First-principles data

## cubic RbBF4 (F-43m)
DFT-HSE06 results
theoretical lowest direct bandgap: 9.50 eV

## rhombohedral Zn2P2Se6 (R-3)
DFT-HSE06 results
theoretical lowest direct bandgap: 2.49 eV

## AgAlSe2 (P-4m2)
DFT-HSE06 results
theoretical lowest direct bandgap: 1.81 eV
experiment: AgAlSe2 (chalcopyrite, I-42d): band gap 2.55 eV

## monoclinic ordered Hg0.25Cd0.75Se (C2/m)
DFT-HSE06 results
theoretical lowest direct bandgap: 2.23 eV

## rhombohedral Ba2BiTaO6
DFT-HSE06 results
theoretical lowest direct bandgap: 3.65 eV
experiment: Ba2BiTaO6 (R-3): band gap 3.2 eV (film, 40 nm, optical absorption)

## Mg3ZnO4 (I4/mmm)
DFT-HSE06 results
theoretical lowest direct bandgap: 5.47 eV

## orthorhombic CrSeBr (Pmmn)
DFT-r2SCAN results
theoretical lowest direct bandgap: 0.61 eV

## orthorhombic BaTiS3 (Pnma)
DFT-r2SCAN results
theoretical lowest direct bandgap: 0.31 eV
experiment: BaTiS3 (hexagonal room-temperature phase, P63cm): band gap 0.3 eV (300 K, scanning tunnelling spectroscopy)

## rhombohedral InSeCl (R3m)
DFT-HSE06 results
theoretical lowest direct bandgap: 2.51 eV

## monoclinic KScSn2O6 (C2/m)
DFT-r2SCAN results
theoretical lowest direct bandgap: 3.56 eV

## hexagonal NaAs4O6Br (P6/mmm)
DFT-HSE06 results
theoretical lowest direct bandgap: 4.54 eV

## cubic PbSn5N8 (F-43m)
DFT-HSE06 results
theoretical lowest direct bandgap: 1.05 eV
D_calc: 8.12 g cm⁻³
ΔE vs. competing phases: 365 meV/atom